Experimentally, Au (Fm-3m) has a volume of 16.96 Å³/atom (diffraction).
Task: estimate the GGA-PBEsol result for tetragonal Au in I4/mmm, tetragonal.
Answer: mean atomic volume 17 Å3/atom

Task: estimate the optB88-vdW result for the (010) surface of orthorhombic TiTaAl4 in Amm2, orthorhombic (7.7 Å film).
Answer: work function Φ 4.6 eV

Q: What does GGA-PBEsol give for Mn substituting for Si (next to 4 Si) in Si5C3 in P-43m (1 in 20) (remark: doubtful: the moment doesn't fit the electron count, so bands are partly filled on this k-mesh)?
A: The M_tot per cell is 1.963 μ_B and the maximum atom-resolved spin moment is 1.885 μ_B.

Q: What does GGA-PBEsol give for the (11-20) surface of In2GaAl2As5 in R3m (8.3 Å film)?
A: The calculated energy gap is 1.1 eV.

Task: estimate the GGA-PBEsol result for the (110) surface of tetragonal MgZnO2 in P4/mmm, tetragonal (6.4 Å film).
Answer: surface formation energy 0.9 J/m2

Task: estimate the GGA-PBE result for the (100) surface of FeB-type TiSi (12.9 Å film).
Answer: density of states within about 0.2 eV of the Fermi energy 0.524 states/eV per atom

In experiments on SiO2 (phase not stated), the electron affinity is 0.9 eV.
Task: estimate the revPBE result for the (0001) surface of low quartz (SiO2) (7.3 Å film).
Answer: electron affinity 4.6 eV

When CdF2 (Fm-3m) is measured, the band gap is 8.0 eV (cubic fluorite).
Task: estimate the r2SCAN meta-GGA result for fluorite CdF2.
Answer: calculated energy gap 3.6 eV

Task: estimate the PET-OMat-S (machine-learned potential) result for rhombohedral Na2MnTa3O8 in R3m, rhombohedral.
Answer: elastic stiffness coefficient c44 28.05 GPa, highest Γ-point phonon frequency of the simulation cell 656.8 1/cm, Poisson's ratio (Hill) 0.367, polycrystalline longitudinal sound velocity 4.737 km s⁻¹, polycrystalline shear wave velocity 2.171 km s⁻¹ and θD from elastic constants 309.7 K

Q: What does PET-OMat-S (machine-learned potential) give for a neutral vacant tungsten site in hexagonal TaWS4 in P-6m2, hexagonal (24-atom cell, from the pure elements) (remark: doubtful: it includes the strain energy of another functional's geometry)?
A: The E_form is 6.0 eV.

Q: What does r2SCAN meta-GGA give for a film, in (110) orientation, of K2SiF6 (about 12 Å thick)?
A: The calculated energy gap is 7.8 eV.

Task: estimate the PET-OMat-S (machine-learned potential) result for a substitutional manganese impurity at the titanium site (site 2 of 3) in tetragonal Ti4Nb3Al9 in P4/mmm, tetragonal (1 in 8).
Answer: energy of substitution 0.7 eV

Q: What does optB86b-vdW give for an ultrathin sheet of monoclinic YCl3 in C2/m, monoclinic (2 layers)?
A: The E_vac − E_VBM is 8.4 eV.

Task: estimate the DFT-LDA result for TaNbCl8 in C2 (remark: doubtful: it includes the strain energy of another functional's geometry).
Answer: ΔH_mix relative to NbCl4 (C2/m) and TaCl4 (C2/m) -2.305 meV/atom

Task: estimate the GGA-PBE result for the (100) surface of Mn2InB2 in Cmmm (8.6 Å film) (remark: doubtful).
Answer: work function Φ 4.3 eV

Task: estimate the GGA-PBEsol result for the (110) surface of HfWFe2 in P4/mmm (4.2 Å film) (remark: doubtful).
Answer: density of states within about 0.2 eV of the Fermi energy 0.865 states/eV per atom

Task: estimate the GGA-PBEsol result for rhombohedral Hg2PBr in R3m, rhombohedral.
Answer: formation enthalpy -0.2 eV/atom

Task: estimate the GGA-PBE result for a substitutional antimony impurity at the mercury site (site 2 of 3) in trigonal HgZnS2 in P3m1, trigonal (1 in 9) (remark: doubtful).
Answer: M_tot per cell 0.334 μ_B and maximum atom-resolved spin moment 0.038 μ_B

Q: What does GGA-PBE give for the (110) surface of rock-salt ZrN (9.7 Å film)?
A: The surface formation energy is 2.5 J/m2.

Task: estimate the PET-MAD-S 1.6 (machine-learned potential) result for trigonal SrCa3Mg8 in P3m1, trigonal.
Answer: mean atomic volume 30 Å3/atom

Q: What does GGA-PBE give for a neutral vacant oxygen site (3-fold site) in rhombohedral Ca2Pt3O8 in R-3m, rhombohedral (26-atom cell)?
A: The calculated largest gap near EF is 0.220 eV and the calculated electronic gap between occupied and empty levels is 0.000 eV.

Q: What does HSE06 hybrid DFT give for trigonal In2CS in P3m1, trigonal?
A: The calculated energy gap is 0.5 eV.

Q: What does PET-MAD-S 1.6 (machine-learned potential) give for monoclinic HfSnC2 in Cm, monoclinic?
A: The G_VRH is 56.69 GPa, the aggregate Young's modulus Y (VRH) is 150.7 GPa, the highest Γ-point phonon frequency of the simulation cell is 664.9 1/cm, the Poisson's ratio (Hill) is 0.329, the polycrystalline longitudinal sound velocity is 5.150 km s⁻¹ and the polycrystalline shear wave velocity is 2.599 km s⁻¹.

Task: estimate the GGA-PBE result for a substitutional arsenic dopant in Ge-I (6.25% As).
Answer: unit-cell edge length a 5.802 Å, average distance from the dopant site to its 4 nearest neighbors 2.569 Å and per-atom volume change ΔV/V0 1.812 %

Q: What does DFT-LDA give for the (100) surface of C49 TiSi2 in Cmcm (5.3 Å film)?
A: The surface formation energy is 2.5 J/m2.

Task: estimate the PBE+U result for monoclinic TaPO5 in C2/m, monoclinic.
Answer: calculated energy gap 4.0 eV

Task: estimate the GGA-PBEsol result for Na2In3SnPb2 in Pmmm (remark: doubtful: it includes the strain energy of another functional's geometry).
Answer: ΔH_mix relative to Na2In3Pb3 (Pmmm) and Na2In3Sn3 (Pmmm) 2.310 meV/atom

Task: estimate the r2SCAN meta-GGA result for Ag substituting for Si in HfSiO4 in F-43m (1 in 4).
Answer: M_tot per cell 1 μ_B and maximum atom-resolved spin moment 0.196 μ_B

Task: estimate the HSE06 hybrid DFT result for the (11-20) surface of trigonal K2PtSi2 in P-3m1, trigonal (11.5 Å film) (remark: doubtful: the cells may differ in a second way, such as a distortion that only some of them made, so their differences needn't come from the stated change).
Answer: calculated direct gap Eg,dir 0.211 eV

Task: estimate the rev-vdW-DF2 result for a substitutional sulfur impurity at the nitrogen site (next to 3 Mo and 3 Nb) in trigonal NbMo3C2N2 in P3m1, trigonal (under +1.2% of biaxial strain in the (0001) plane, 1 in 8) (remark: doubtful: it includes the strain energy of another functional's geometry).
Answer: energy of substitution 1.7 eV

When WSSe (alloy, P63/mmc) is measured, the optical gap is 1.77 eV (1 layer, micro-photoluminescence peak).
Q: What does r2SCAN meta-GGA give for an ultrathin sheet of rhombohedral WSSe in R3m, rhombohedral (4 layers) (remark: doubtful: the gap is so narrow that the bands may be crossed or inverted)?
A: The calculated direct gap Eg,dir is 0.279 eV.

Q: What does HSE06@PBE give for the (0001) surface of beta-Si3N4 (4.4 Å film)?
A: The E_vac − E_VBM is 6.8 eV.